MoTaV2W2 in Amm2 | GAM | V/N: 15.5 Å³/atom
cassiterite (O2Sn), +1.6% strain along the [110] axis, no transverse cell relaxation | AM05 (remark: without LO-TO splitting) | maximum zone-center phonon frequency (no LO-TO splitting): 712 cm-1; vs measured: unstrained O2Sn (rutile, P42/mnm): highest zone-centre phonon = 779.2 cm⁻¹ (powder, Raman)